DFT results

cesium tetraiodoaluminate (CsAlI₄) in P2₁/c, #14 / HSEsol / calculated smallest direct gap 4.31 eV / calculated E_g (with SOC) 4.14 eV / crystal density 4.14 g cm⁻³ / signed distance to the hull of all other phases (positive above) -95 meV/atom
Au1 Sc1 Zn1 in Cmcm, #63 / r²SCAN / magnetization M 0.0 μ_B/atom
O2 S3 Sb2 Sr2 in C2/c, #15 / HSE06 / calculated band gap 2.6 eV; vs experimental value: O2 S3 Sb2 Sr2 (P21/c): band gap = 2.44 eV (powder, diffuse reflectance)
Si3O4F4 in P212121 / r²SCAN / magnetization M 0.0 μ_B/atom
Cu1 F1 Pb1 Se1 in P4/nmm, #129 / r²SCAN / optical dielectric constant calculated with r2SCAN 9.45
Ca1 Fe1 O5 P1 in C2/c, #15 / r²SCAN / crystal density 3.77 g cm⁻³ / signed distance to the hull of all other phases (positive above) 17 meV/atom / cohesive energy per atom 5.61 eV/atom
Al1 Cr2 O12 Ta3 in I4₁md, #109 / a study of an altermagnet's splitting in HSE06 (with r2SCAN+U's k-mesh correction) (remark: from a coarse k-mesh) / average altermagnetic spin splitting (HSE06) 0.048 eV
Co1 Cs2 Pd2 Se4 in Fmmm, #69 / r2SCAN+rVV10 / crystal density 5.65 g cm⁻³ / signed distance to the hull of all other phases (positive above) 31 meV/atom / cohesive energy per atom 3.70 eV/atom
AgAuF8 in C2 / PBE / calculated smallest direct gap 0.66 eV
F4 K1 Mo1 in C2/c, #15 / HSE06 / calculated smallest direct gap 3.68 eV
Al1 F6 Li2 Na1 in P4₂/n, #86 / PBE0 / calculated smallest direct gap 11.11 eV / crystal density 2.98 g cm⁻³ / signed distance to the hull of all other phases (positive above) 25 meV/atom
Ca1 Cr1 O4 Si1 in C2/c, #15 / r²SCAN / calculated band gap 2.6 eV
sudburyite (palladium antimonide) in P6₃/mmc, #194, compare: mixture / PBEsol against the same mixture / energy above the competing phase assemblage at the GGA-PBEsol level -33 meV/atom
Rb2NaIrBr6 in P-3m1 / r²SCAN / E_f -1.3 eV/atom
Mn4Ni4SnAs3 in Pm / r²SCAN / crystal density 7.65 g cm⁻³ / cohesive energy per atom 3.93 eV/atom / electronic density of states at the Fermi level N(E_F) 0.28 per eV per atom
Na2 Ni3 O8 Ru1 in C2/m, #12 / r2SCAN+U (remark: the magnetic order is undecided) / magnetization M 0.0 μ_B/atom